[hybrid DFT (HSE06)] InSb (P3m1), silicon incorporated on the antimony sublattice, 1 in 18: computed width of the largest electronic gap close to EF = 0.345 eV, computed HOMO-LUMO energy gap ΔEHL = 0.000 eV; vs experiment: undoped InSb (F-43m): band gap 0.16 eV
[hybrid DFT (HSE06)] Al2O3 (P6_3/mmc), (10-10)-oriented surface, 10.5 Å film: average nearest-neighbor distance = 1.823 Å, vertical distance between the film's topmost and bottommost nuclei = 9.452 Å, shortest interatomic distance d_min = 1.694 Å
[hybrid DFT (HSE06)] Al2VO5 (Cmcm), (001)-oriented surface, 14.3 Å film (remark: doubtful): electron affinity χ = 5.65 eV
[rev-vdW-DF2] SrRh6As4 (P-6m2), antimony incorporated on the arsenic sublattice (9-fold site), 1 in 12 (remark: doubtful: it includes the strain energy of another functional's geometry): substitution energy = 1.04 eV